When Sn2SrO3 [Pnma, #62] is calculated with r2SCAN+rVV10, the calculated minimum direct energy gap is 1.92 eV. We ran r2SCAN meta-GGA on lithium metathioborate [I-42d, #122] and found that its calculated minimum direct energy gap is 2.82 eV. Experiment gives SrAl2O4 (P21) a band gap of 6.5 eV. We ran HSE06 hybrid DFT on SrAl2O4 [C2] and found that its calculated minimum direct energy gap is 6.12 eV and its calculated E_g (with SOC) is 5.97 eV. When Al3CaLiN4 [I41/a, #88] is calculated with HSE06 hybrid DFT, the calculated minimum direct energy gap is 4.56 eV, the D_calc is 3.08 g/cm³ and the E_hull (compound itself excluded from the hull) is 12 meV/atom.